DFT results

Task: estimate the DFT-r2SCAN result for intermetallic SrPt3Al2 (space group P6/mmm).
Answer: cell volume per atom 18.2 Å3/atom
In experiments on it, the volume is 18.02 Å³/atom (293 K, diffraction).

Task: estimate the DFT-r2SCAN result for LaTa4O12 (space group Im-3m).
Answer: cell volume per atom 14.4 Å3/atom

Q: What does r2SCAN+rVV10 give for actinium scandium telluride (AcSc14Te15) (space group P63/mcm)?
A: The cell volume per atom is 26.3 Å3/atom.

Task: estimate the DFT-PBEsol result for ZrTiGeO6 (space group P321).
Answer: cell volume per atom 10.7 Å3/atom

Task: estimate the optB86b-vdW result for Cs2PdTl2 (space group I4/mmm).
Answer: cell volume per atom 36.6 Å3/atom

Task: estimate the r2SCAN+rVV10 result for Ta2CSeS (space group P3m1).
Answer: cell volume per atom 16.5 Å3/atom

Q: What does HSEsol give for Ba24CuSb7(BO3)8 (space group P-3m1)?
A: The cell volume per atom is 23.9 Å3/atom.

Q: What does DFT-PBEsol give for scandium hafnium carbide (Sc4Hf2C5) (space group C2/m)?
A: The cell volume per atom is 13.8 Å3/atom.

Task: estimate the r2SCAN+rVV10 result for indium selenide (In2Se5) (space group Cc).
Answer: cell volume per atom 27.7 Å3/atom

Q: What does r2SCAN+U give for Ni5OF8 (space group P-1)?
A: The cell volume per atom is 11.0 Å3/atom.

Task: estimate the DFT-r2SCAN result for calcium beryllium nitride (CaBe2N2) (space group I4/mcm).
Answer: cell volume per atom 10.7 Å3/atom

Q: What does DFT-r2SCAN give for copper gallium sulfide (Cu2GaS3) (space group Cc)?
A: The cell volume per atom is 18.2 Å3/atom.

Task: estimate the r2SCAN+U result for strontium calcium manganese oxide (SrCa3Mn8O16) (space group P21/m).
Answer: cell volume per atom 11.2 Å3/atom

Task: estimate the DFT-r2SCAN result for palladium rhenium nitride (PdReN2) (space group P-6m2).
Answer: cell volume per atom 11.1 Å3/atom

Task: estimate the r2SCAN+rVV10 result for Ag2BeSiSe2S2 (space group Pc).
Answer: cell volume per atom 20.6 Å3/atom

Q: What does r2SCAN+U give for potassium manganese tungsten oxide (KMnW2O8) (space group P-1)?
A: The cell volume per atom is 15.6 Å3/atom.

Q: What does DFT-r2SCAN give for Sc3O (space group P6322)?
A: The cell volume per atom is 17.8 Å3/atom.

Task: estimate the DFT-r2SCAN result for bismuth nickel titanium oxide (Bi16NiTi15O56) (space group C2).
Answer: cell volume per atom 12.9 Å3/atom

Task: estimate the DFT-HSE06 result for BiGeSbO6 (space group P-31c).
Answer: cell volume per atom 12.7 Å3/atom

Task: estimate the DFT-r2SCAN result for KAlAs2S5 (space group P1).
Answer: cell volume per atom 25.8 Å3/atom

Q: What does r2SCAN+rVV10 give for lithium zinc tin sulfide (Li2ZnSnS4) (space group Pmn21)?
A: The cell volume per atom is 21.0 Å3/atom.

Q: What does OFR2 give for Ni7RhAs7Se8S (space group P1)?
A: The cell volume per atom is 16.4 Å3/atom.

Q: What does DFT-r2SCAN give for indium gallium nitride (In3GaN4) (space group Pmn21)?
A: The cell volume per atom is 14.4 Å3/atom.

Task: estimate the DFT-r2SCAN result for Sc2Ge2O7 (space group C2/c).
Answer: cell volume per atom 12.4 Å3/atom